When trigonal YHf₂N₃ in P3̄m1 (under uniaxial strain of +1% in the [0001] direction) is calculated with DFT-PBEsol (remark: without LO-TO splitting), the highest phonon wavenumber at q = 0 (without LO–TO splitting) is 529 1/cm.

We ran DFT-PBEsol on trigonal Pd₉InSb₂ in P3̄m1 (sheared by +6.75% between the [0001] and [11̄00] axes) (remark: without LO-TO splitting) and found that its highest phonon wavenumber at q = 0 (without LO–TO splitting) is 215 1/cm.

When TlAlPAs in P-4m2 is calculated with DFT-PBEsol (remark: without LO-TO splitting), the highest phonon wavenumber at q = 0 (without LO–TO splitting) is 394 1/cm.

When tetragonal Bi₃S₃O₂ in I4/mmm (+2.4% biaxial strain parallel to (001), zero out-of-plane strain) is calculated with PET-OMat-S+D3(BJ) (machine-learned potential) (remark: without LO-TO splitting), the highest phonon wavenumber at q = 0 (without LO–TO splitting) is 504 1/cm.

When CaB2TiO6 in R-3c (on the lattice of CaB2HfO6) is calculated with DFT-PBEsol (remark: without LO-TO splitting), the highest phonon wavenumber at q = 0 (without LO–TO splitting) is 1168 1/cm.

When rhombohedral KOsF₆ in R3̄m is calculated with SevenNet-l3i5 (machine-learned potential) (remark: without LO-TO splitting), the highest phonon wavenumber at q = 0 (without LO–TO splitting) is 652 1/cm.

We ran MEAM (force field) on L12-ordered CoPt₃ ((001) plane strained biaxially by -1.5%) (remark: without LO-TO splitting) and found that its highest phonon wavenumber at q = 0 (without LO–TO splitting) is 216 1/cm.

We ran DFT-PBEsol on KNaNb2O6 in Pm (-2.25% biaxial strain in the (001) plane, other dimensions held) (remark: without LO-TO splitting) and found that its highest phonon wavenumber at q = 0 (without LO–TO splitting) is 891 1/cm.

Measurements on unstrained Al2O3 (corundum, R-3c) find a highest zone-centre phonon of 751 cm⁻¹ (ceramic, Raman backscattering). We ran DFT (r2SCAN) on theta-Al₂O₃ (under uniaxial strain of +1.6% in the [100] direction) (remark: without LO-TO splitting) and found that its highest phonon wavenumber at q = 0 (without LO–TO splitting) is 849 1/cm.

When ThSi2-type YSi₂ in I4₁/amd (under uniaxial strain of -1.5% in the [100] direction) is calculated with hybrid DFT (HSE06) (remark: without LO-TO splitting), the highest phonon wavenumber at q = 0 (without LO–TO splitting) is 446 1/cm.

When trigonal Ti₃WC₂As₂ in P3m1 is calculated with PET-OMat-S (machine-learned potential) (remark: without LO-TO splitting), the highest phonon wavenumber at q = 0 (without LO–TO splitting) is 626 1/cm.

We ran PET-OMat-S (machine-learned potential) on rhombohedral ordered In₀.₆Ga₀.₂Al₀.₂N in R3m (remark: without LO-TO splitting) and found that its highest phonon wavenumber at q = 0 (without LO–TO splitting) is 736 1/cm.

When orthorhombic BaCaBeSb₂ in Cmc2₁ (at a pressure of 2 GPa) is calculated with DFT-PBEsol (remark: without LO-TO splitting), the highest phonon wavenumber at q = 0 (without LO–TO splitting) is 383 1/cm.

Experiment gives unstrained GaS (layered hexagonal, P63/mmc) a highest zone-centre phonon of 359 cm⁻¹ (Raman spectroscopy). When β-GaS in P6₃/mmc (sheared by +2.4% between the [11̄00] and [0001] axes) is calculated with rVV10 (remark: without LO-TO splitting), the highest phonon wavenumber at q = 0 (without LO–TO splitting) is 343 1/cm.

When orthorhombic Ga₆NP₅ in Pmm2 is calculated with GFN1-xTB (tight binding) (remark: without LO-TO splitting), the highest phonon wavenumber at q = 0 (without LO–TO splitting) is 393 1/cm.

When L12 Ni₃Sn in Pm3̄m is calculated with DFT (r2SCAN) (remark: without LO-TO splitting), the highest phonon wavenumber at q = 0 (without LO–TO splitting) is 261 1/cm.

We ran CHGNet 0.3.0 (machine-learned potential) on monoclinic PtAu₂ in C2/m (under uniaxial strain of +1.2% in the [100] direction) (remark: without LO-TO splitting) and found that its highest phonon wavenumber at q = 0 (without LO–TO splitting) is 112 1/cm.

We ran DFT-PBEsol on SrPd2GeP in I4mm (remark: without LO-TO splitting) and found that its highest phonon wavenumber at q = 0 (without LO–TO splitting) is 271 1/cm.

We ran HSE06+D3(BJ) on monoclinic TiPt₂S₂Se₄ in C2/m (using the HfPt₂S₂Se₄ cell parameters) (remark: without LO-TO splitting) and found that its highest phonon wavenumber at q = 0 (without LO–TO splitting) is 328 1/cm.

We ran SevenNet-l3i5 (machine-learned potential) on tetragonal Ti₂Ru₃Al in P4/mmm (+3.6% biaxial strain parallel to (001), zero out-of-plane strain) (remark: without LO-TO splitting) and found that its highest phonon wavenumber at q = 0 (without LO–TO splitting) is 344 1/cm.

When tetragonal ordered Mg₀.₅Cd₀.₅S in P4/mmm is calculated with HSEsol (remark: without LO-TO splitting), the highest phonon wavenumber at q = 0 (without LO–TO splitting) is 283 1/cm.

When In3AlSbP3 in Pmm2 is calculated with hybrid DFT (HSE06) (remark: without LO-TO splitting), the highest phonon wavenumber at q = 0 (without LO–TO splitting) is 395 1/cm.

When rhombohedral In₅Al₂P₄As₃ in R3m ((0001) plane strained biaxially by +2.4%) is calculated with HISS (remark: without LO-TO splitting), the highest phonon wavenumber at q = 0 (without LO–TO splitting) is 448 1/cm.

We ran HISS on trigonal GeS₂ in P3₁21 ((0001) plane strained biaxially by +1.5%) (remark: without LO-TO splitting) and found that its highest phonon wavenumber at q = 0 (without LO–TO splitting) is 440 1/cm.

When rhombohedral Hg₂Zn₄S₅Se in R3m is calculated with PET-MAD-S 1.6 (machine-learned potential) (remark: without LO-TO splitting), the highest phonon wavenumber at q = 0 (without LO–TO splitting) is 334 1/cm.

When BaSrSe2O6 in R-3 (+1.5% uniaxial strain along [1-100], other dimensions held) is calculated with DFT (r2SCAN) (remark: without LO-TO splitting), the highest phonon wavenumber at q = 0 (without LO–TO splitting) is 790 1/cm.

We ran DFT-PBEsol on monoclinic NbP₂ in C2/m ((001) plane strained biaxially by -0.5%) (remark: without LO-TO splitting) and found that its highest phonon wavenumber at q = 0 (without LO–TO splitting) is 440 1/cm.

When hexagonal HfTiNS in P6₃mc is calculated with DFT-PBEsol (remark: without LO-TO splitting), the highest phonon wavenumber at q = 0 (without LO–TO splitting) is 567 1/cm.

We ran DFT-PBEsol on trigonal CdSe in P3₁21 (remark: without LO-TO splitting) and found that its highest phonon wavenumber at q = 0 (without LO–TO splitting) is 204 1/cm.

When L10 AuCu is calculated with PET-OMat-S (machine-learned potential) (remark: without LO-TO splitting), the highest phonon wavenumber at q = 0 (without LO–TO splitting) is 188 1/cm.

When monoclinic Al₃BN₂As₂ in Cm is calculated with DFT-PBEsol (remark: without LO-TO splitting), the highest phonon wavenumber at q = 0 (without LO–TO splitting) is 795 1/cm.

When hexagonal SrAg₂Al₃ in P6/mmm is calculated with DFT-PBEsol (remark: without LO-TO splitting), the highest phonon wavenumber at q = 0 (without LO–TO splitting) is 352 1/cm.